First-principles data

PBEsol+U gives Mg2HgZnTe2S2 (Fmm2) an atomic volume of 26.8 A^3/atom.

r²SCAN predicts that Li6YLuP4 (C2/m) has an atomic volume of 15.8 A^3/atom.

PBE0 gives W2SO5 (P4mm) (+1% isotropic strain within the (110) plane) an atomic volume of 19.5 A^3/atom.

LDA predicts that GaAl3Sb3As (Pmm2) has an atomic volume of 26.7 A^3/atom.

r²SCAN predicts that BaCdBiH (P3m1) has an atomic volume of 27.3 A^3/atom.

MACE-MPA-0 (machine-learned potential) predicts that face-centered cubic gold (uniaxial strain ε = +2% along [110]) has an atomic volume of 18.1 A^3/atom. In experiments on unstrained Au (Fm-3m), the volume is 16.96 Å³/atom (diffraction).

r2SCAN+rVV10 gives PdAu2Sn4 (R-3m) an atomic volume of 22.6 A^3/atom.

SOGGA predicts that B2 AuMg (Pm-3m) has an atomic volume of 17.1 A^3/atom. Experiment gives AuMg (Pm-3m) a volume of 17.48 Å³/atom (diffraction).

r²SCAN predicts that SrAgBi (P-6m2) has an atomic volume of 31.1 A^3/atom. When SrAgBi (P63/mmc) is measured, the volume is 29.10 Å³/atom (diffraction).

r²SCAN gives RhCu2 (C2/m) an atomic volume of 12.4 A^3/atom.

PET-OMAD-S (machine-learned potential) gives Tl2SCl6 (Fm-3m) an atomic volume of 24.6 A^3/atom.

SCAN0 predicts that cubic antiperovskite Ca3GeO (uniaxial strain ε = +1.5% along [001]) has an atomic volume of 21.0 A^3/atom. Experiment gives unstrained Ca3GeO (Pm-3m) a volume of 21.14 Å³/atom (diffraction).

r2SCAN+D3(BJ)-ATM gives CsRb4I5 (Immm) an atomic volume of 51.1 A^3/atom.

LDA predicts that NaMgAgF6 (P312) has an atomic volume of 12.2 A^3/atom.

PET-OMat-S (machine-learned potential) gives Sr2Mg3O5 (Immm) an atomic volume of 13.3 A^3/atom.

HSE gives tribarium tungstate (R-3) an atomic volume of 18.4 A^3/atom.

GGA-PBEsol gives TaNb3W2C3 (P3m1) an atomic volume of 13.2 A^3/atom.

HSE gives Ti3HfZn4 (P4/mmm) an atomic volume of 16.0 A^3/atom.

SevenNet-l3i5 (machine-learned potential) predicts that eta-AuSn4 (Ccce) (+1.6% isotropic strain within the (010) plane) has an atomic volume of 26.6 A^3/atom. When unstrained AuSn4 (Aea2) is measured, the volume is 24.84 Å³/atom (diffraction).

GGA-PBEsol gives In2Al2PSb3 (P-4m2) an atomic volume of 29.5 A^3/atom.

GGA-PBEsol predicts that hafnium orthosilicate (P-42_1m) has an atomic volume of 10.1 A^3/atom. As measured, HfSiO4 (I41/amd) has a volume of 10.73 Å³/atom (diffraction).

LDA gives BiSAt (P21/m) an atomic volume of 34.4 A^3/atom.

MACE-MPA-0 (machine-learned potential) gives Zr4AuInN2 (P-6m2) an atomic volume of 17.1 A^3/atom.

GGA-PBEsol gives La2Cr2O3Se2 (I4/mmm) (remark: not the ground state) an atomic volume of 16.4 A^3/atom.